First-principles data

Compound  Symmetry  Case  Theory  Result  experiment
weberite-type calcium pyroantimonate(110) surface  -  -  band alignment (HSE06, as a correction to r²SCAN)  HSE06 conduction band offset relative to GaN -0.94 eV; hole barrier height Φ_h from GaN (HSE06) 1.60 eV; minimum carrier injection barrier from GaN at the lowest-energy surface in HSE06 -0.94 eV  -
monoclinic Ag2HgGeTe3Se  Cm  -  the study of doping limits (r²SCAN+rVV10, against HSE06's band edges)  n-type doping limit (E_CBM − E_F) 0.09 eV; p-type doping limit relative to the valence band maximum 0.05 eV  -
tetragonal zirconium germanate  I4_1/a  -  r²SCAN  hole polaron level above the VBM 1.47 eV; self-trapping energy E_ST of a hole 0.47 eV; O-centered hole polaron level depth 1.47 eV  -
Ta3Te4S2  C2/m  -  r²SCAN+D4  atomic volume 25.5 Å3/atom  -
alpha-TeO2  P41212  -  HSE06  theoretical direct gap E_g^dir 4.22 eV  smallest direct gap 3.79 eV (alpha-TeO2 (paratellurite), powder, diffuse reflectance spectroscopy)
Y2Zr2N3  C2/m  -  r²SCAN  density 6.24 g cm⁻³; E_hull (compound itself excluded from the hull) 88 meV per atom; density of states at the Fermi level 0.39 per eV per atom  -
PrTa3O9  P21/m  -  r²SCAN  shear modulus 92 GPa; elastic modulus (E) 229 GPa  -
CuGe64  R-3m  -  r²SCAN  magnetization M 0.00 μB per atom  -
orthorhombic YRu2B2(111) surface  Fddd  -  r²SCAN  r2SCAN energy change on adsorption of H2O without dissociation -1.12 eV  -
δ3-molybdenum mononitride(10-10) surface  -  -  the study of adsorption in BEEF-vdW (on RPBE's structures)  BEEF-vdW ensemble uncertainty in the O adsorption energy 0.36 eV; BEEF-vdW ensemble uncertainty in the N adsorption energy 0.38 eV; BEEF-vdW ensemble standard deviation of E_ads(N) − E_ads(O) 0.09 eV  -
orthorhombic TiCuGe  Pnma  V_Ti^0, μ_Ti at the Ti-rich limit  r²SCAN  formation energy 2.23 eV  -
tetragonal indium bismuthide(102) surface  P4/nmm  -  r²SCAN+rVV10  surface energy σ 0.44 J m⁻²  -